Calculated properties

CdSnHg2TeS3 (space group I4/mmm); PBE (remark: doubtful); N(E) within ~0.4 eV of EF: 0.254 states/eV per atom
Ti3B2Si (space group P63/mmc); PBEsol; N(E) within ~0.4 eV of EF: 0.565 states/eV per atom
Zn3NiTiSiO8 (space group R3m); PBEsol; magnetization M: 0.14 Bohr magnetons per atom
hcp Zn (space group P63/mmc), (0001) face, 4.9 Å film; MS2; work function Φ: 4.46 eV [observed: work function = 4.4 eV (single crystal, (0001) face, photoemission)]
FeVS2Te2 (space group Cm); PBE+D3(BJ); length of lattice vector a: 12.14 Å; length of lattice vector b: 3.347 Å; c-axis length: 5.639 Å; D_calc: 6.251 g/cc; average nearest-neighbor distance: 2.390 Å; conventional unit cell angle β: 98.83 degrees
Si2ZrTiO8 (space group Pmm2); HSE06; computed band gap: 5.11 eV
ZrO2, (100)-oriented slab, about 9 Å thick, with Hf for the outermost Zr; HSE06; computed band gap: 4.49 eV
La2TiMoN4 (space group P-6m2); AM05; N(E) within ~0.4 eV of EF: 0.248 states/eV per atom
Mg2Zr3O8 (space group P63mc); PBE; GH: 54.51 GPa; isotropic Young's modulus in the Voigt–Reuss–Hill (VRH) scheme: 142.1 GPa; c11: 292.1 GPa; c12: 106.2 GPa
beta-Ge3N4; PET-OMat-S+D3(BJ) (machine-learned potential); GH: 78.58 GPa; isotropic Young's modulus in the Voigt–Reuss–Hill (VRH) scheme: 205.7 GPa; c11: 291.4 GPa; c12: 147.2 GPa; c13: 84.93 GPa; c33: 398.5 GPa [observed: Ge3N4 (Fd-3m): shear modulus = 188 GPa (laser ultrasonics)]
HfNbAlC (space group P-3m1); PBE; length of lattice vector a: 3.193 Å; c-axis length: 14.17 Å
1T-PtSe2, two-dimensional structure, 3 layers; PBE+D3(BJ); cleaving energy: 0.74 J m⁻²
CSi4 (space group C2/m); PBE; N(E) within ~0.4 eV of EF: 0.312 states/eV per atom
MgO, (001)-oriented slab, about 8 Å thick, with Cu for the outermost Mg; PBE+D3; N(E) within ~0.2 eV of EF: 0.453 states/eV per atom
Mg2GaAl3O8 (space group P1), neutral gallium-on-aluminum antisite (site 2 of 3), 28-atom cell, from the pure elements; r2SCAN; formation energy: 3.48 eV
Ga2TeSe (space group P63mc), neutral Se-on-Te antisite, 32-atom cell, from the pure elements; r2SCAN+D3(BJ); formation energy: -0.61 eV